Simulation summary

AM05 gives orthorhombic Sc₂InAlN₄ (space group Pmmm) a volume of 10.9 Å³ per atom.
LDA predicts that triclinic CsZnBAs₂O₈ (space group P1̄) has a volume of 14.6 Å³ per atom.
PBEsol gives orthorhombic barium chloride (space group Pnma) a volume of 28.4 Å³ per atom. Experiment gives it a volume of 29.24 Å³/atom (diffraction).
PBE gives MgZnSnSiO6 (space group R3) a volume of 10.6 Å³ per atom.
PET-OMat-S (machine-learned potential) predicts that kotulskite (palladium monotelluride) (space group P6₃/mmc) has a volume of 22.0 Å³ per atom. Measurements on it find a volume of 21.17 Å³/atom (diffraction).
PET-OMAD-S+D3(BJ) (machine-learned potential) predicts that orthorhombic titanium orthosilicate (space group Imm2) has a volume of 20.6 Å³ per atom.
PET-OMat-S (machine-learned potential) predicts that trigonal InGa₂PAs₂ (space group P3m1) has a volume of 24.7 Å³ per atom.
MACE-MPA-0 (machine-learned potential) gives orthorhombic FeCo₂Pt (space group Pmmm) a volume of 12.6 Å³ per atom.
SevenNet-l3i5 (machine-learned potential) gives face-centered cubic cobalt a volume of 10.9 Å³ per atom. Experiment gives it a volume of 11.13 Å³/atom (diffraction).
PBE gives B2 ScCu (space group Pm-3m) a volume of 17.3 Å³ per atom. Experimentally, it has a volume of 17.26 Å³/atom (diffraction).
r2SCAN predicts that perovskite KNiF3 (space group Pm-3m) has a volume of 12.9 Å³ per atom.
PBEsol predicts that CoRu2Si6 (space group Immm) has a volume of 13.8 Å³ per atom.
RPBE+D3 gives rhombohedral GaAlO₃ (space group R3c) a volume of 9.5 Å³ per atom.
PBEsol predicts that hexagonal TiCoGe (space group P6̄2m) has a volume of 13.3 Å³ per atom.
MACE-MPA-0 (machine-learned potential) gives orthorhombic SrCaZnN₂ (space group Cmcm) a volume of 17.9 Å³ per atom.
PBEsol gives Ga5AlN6 (space group P31m) a volume of 11.2 Å³ per atom.
PBEsol predicts that orthorhombic silver indium sulfide has a volume of 23.9 Å³ per atom. As measured, it has a volume of 24.22 Å³/atom (diffraction).
PBE predicts that orthorhombic Ga₂PSb (space group Pmc2₁) has a volume of 25.1 Å³ per atom.
r2SCAN predicts that rhombohedral HfSiC₂ (space group R3m) has a volume of 13.1 Å³ per atom.
PBE predicts that trigonal Ga₂AlAs₃ (space group P3m1) has a volume of 23.8 Å³ per atom.
PBE gives tetragonal AlAg (space group P4/mmm) a volume of 17.0 Å³ per atom. Measurements on AlAg (R-3m) find a volume of 17.18 Å³/atom (diffraction).
LDA predicts that hexagonal zirconium disulfide (space group P6₃mc) has a volume of 21.3 Å³ per atom.
PET-OMat-S (machine-learned potential) predicts that Pt3Sn (space group R-3m) has a volume of 16.7 Å³ per atom. Experiment gives Pt3Sn (Pm-3m) a volume of 16.00 Å³/atom (diffraction).
PBEsol predicts that Pd (space group Fm-3m) has a volume of 14.5 Å³ per atom. As measured, Pd (Fm-3m) has a volume of 14.75 Å³/atom (diffraction).
PBE predicts that rock-salt lanthanum monosulfide (space group Fm3̄m) has a volume of 25.4 Å³ per atom. Experiment gives it a volume of 25.08 Å³/atom (diffraction).
PBEsol gives orthorhombic Sc₂TaNbO₈ (space group Immm) a volume of 11.8 Å³ per atom.
PET-MAD-S 1.6+D3(BJ) (machine-learned potential) gives tetragonal LiBeAs (space group P4/nmm) a volume of 13.9 Å³ per atom. In the lab, it shows a volume of 14.57 Å³/atom (diffraction).
PET-OMat-S (machine-learned potential) gives rock-salt ZrN (space group Fm-3m) a volume of 12.1 Å³ per atom. Experiment gives it a volume of 11.99 Å³/atom (diffraction).
SevenNet-l3i5 (machine-learned potential) predicts that wurtzite zinc telluride has a volume of 29.7 Å³ per atom. Experimentally, it has a volume of 27.59 Å³/atom (diffraction).
AM05 predicts that rhombohedral RuPd₂Bi₃ (space group R3̄c) has a volume of 21.8 Å³ per atom.
LAK gives monoclinic YAl₅N₆ (space group C2/m) a volume of 9.5 Å³ per atom.
PBEsol predicts that Pb4TeSe3 (space group Pm-3m) has a volume of 29.7 Å³ per atom.